First-principles data

When BaCuGa<sub>3</sub> [I4mm, No. 107] is calculated with DFT-HSE06, the calculated bandgap energy is 0.00 eV.

We ran DFT-HSE06 on Ga<sub>2</sub>NAs [P-4m2, No. 115] (+1.5% shear strain between [110] and [001]) and found that its calculated bandgap energy is 0.57 eV.

When YTi<sub>5</sub>Al<sub>4</sub> [P4/mmm, No. 123] is calculated with BEEF-vdW, the calculated bandgap energy is 0.00 eV.

When TiCu<sub>5</sub> [Cmmm, No. 65] is calculated with DFT-HSE06, the calculated bandgap energy is 0.00 eV.

We ran DFT-PBEsol on ordered In<sub>0.25</sub>Ga<sub>0.5</sub>Al<sub>0.25</sub>P [Pmm2, No. 25] and found that its calculated bandgap energy is 1.30 eV.

We ran DFT-PBEsol on copper aluminum diselenide [P4<sub>2</sub>/m, No. 84] and found that its calculated bandgap energy is 2.16 eV. Experimentally, CuAlSe2 (I-42d) has a band gap of 2.7 eV.

When Al<sub>2</sub>NP [R3m, No. 160] is calculated with BEEF-vdW, the calculated bandgap energy is 0.00 eV.

We ran M05-2X on wurtz-stannite Cu<sub>2</sub>CdSiS<sub>4</sub> and found that its calculated bandgap energy is 5.05 eV. In experiments on Cu2CdSiS4 (Pmn21), the optical gap is 2.52 eV (at an unstated temperature, by diffuse reflectance spectroscopy).

We ran AM05 on MgLa<sub>2</sub>ZrO [P4/mmm, No. 123] and found that its calculated bandgap energy is 0.00 eV.

We ran DFT-HSE06 on AuSn [P2<sub>1</sub>/m, No. 11] and found that its calculated bandgap energy is 0.00 eV. In the lab, AuSn (B8_1, P63/mmc) shows a band gap of 0 eV (a metal, no gap).

When Sc3Ir3Rh3AlGa2 [Imm2] is calculated with DFT-r2SCAN, the calculated bandgap energy is 0.00 eV.

When Mg<sub>4</sub>NbPN<sub>6</sub> [Cm, No. 8] is calculated with RS-DDH, the calculated bandgap energy is 4.02 eV.

When InScCu4 [F-43m] is calculated with HISS, the calculated bandgap energy is 0.00 eV.

We ran rSCAN on TiCo3B [Pm-3m] and found that its calculated bandgap energy is 0.00 eV.

When NaPtPO4 [I4/mcm] is calculated with DD-RSH-CAM, the calculated bandgap energy is 6.74 eV.

When LiSb<sub>3</sub>O<sub>4</sub>Cl<sub>2</sub> [Amm2, No. 38] (+2% biaxial strain in the (100) plane) is calculated with PBE0, the calculated bandgap energy is 3.62 eV.

We ran r2SCAN+rVV10 on InGa<sub>3</sub>Al<sub>2</sub>N<sub>6</sub> [C222, No. 21] and found that its calculated bandgap energy is 2.22 eV.

We ran DFT-HSE06 on ordered Mg<sub>0.25</sub>Cd<sub>0.25</sub>Zn<sub>0.5</sub>S [I-4, No. 82] and found that its calculated bandgap energy is 3.22 eV.

When ordered InP<sub>0.125</sub>As<sub>0.625</sub>Sb<sub>0.25</sub> [R3m, No. 160] is calculated with DFT-PBEsol, the calculated bandgap energy is 0.00 eV.

We ran DFT-PBEsol on ordered Ga<sub>0.25</sub>In<sub>0.75</sub>As<sub>0.75</sub>Sb<sub>0.25</sub> [P3m1, No. 156] and found that its calculated bandgap energy is 0.00 eV.

We ran mBEEF on Ti2Ru2CN [Imm2] and found that its calculated bandgap energy is 0.00 eV.

We ran DFT-HSE06 on monoclinic hafnia (+2.25% shear strain between [001] and [010]) and found that its calculated bandgap energy is 5.63 eV. When unstrained HfO2 (monoclinic, P21/c) is measured, the band gap is 6.0 eV (approximate).

When CN [Pnnm, No. 58] (+1.6% biaxial strain in the (010) plane) is calculated with DFT-HSE06 (remark: doubtful: the k-points may have missed a band edge, or a crossing of bands), the calculated bandgap energy is 5.15 eV.

We ran PBE0 on Sb2Te2S [C2/m] and found that its calculated bandgap energy is 0.94 eV.

We ran DFT-HSE06 on InAl3As4 [P-43m] (-1.6% uniaxial strain along [001]) and found that its calculated bandgap energy is 2.07 eV.

When HfWPtS<sub>6</sub> [P3m1, No. 156] is calculated with DFT-PBEsol, the calculated bandgap energy is 0.00 eV.

We ran DFT-r2SCAN on barium disilicide [P6<sub>3</sub>/mmc, No. 194] and found that its calculated bandgap energy is 0.00 eV. Measurements on BaSi2 (Pnma) find a band gap of 1.24 eV (diffuse reflectance).

We ran r2SCAN+rVV10 on Na3IF2 [P-3m1] and found that its calculated bandgap energy is 1.78 eV.

When ordered FrZn<sub>0.5</sub>Cd<sub>0.5</sub>I<sub>3</sub> [P-3m1, No. 164] (on the lattice of Fr2MgZnI6) is calculated with DD-r2SCANH, the calculated bandgap energy is 3.92 eV.

When In<sub>4</sub>N<sub>3</sub>P [P-43m, No. 215] is calculated with r2SCANh (remark: doubtful: the run may have ended in a false, metastable or unconverged electronic or spin state), the calculated bandgap energy is 0.21 eV.

When Cd<sub>2</sub>HgZn<sub>3</sub>Te<sub>6</sub> [P3m1, No. 156] is calculated with EV93, the calculated bandgap energy is 0.88 eV.

When ordered SrGe<sub>0.5</sub>Si<sub>0.5</sub>N<sub>2</sub> [I-4, No. 82] (on the lattice of Ca2GeSiN4) is calculated with LDA+SOC, the calculated bandgap energy is 3.58 eV.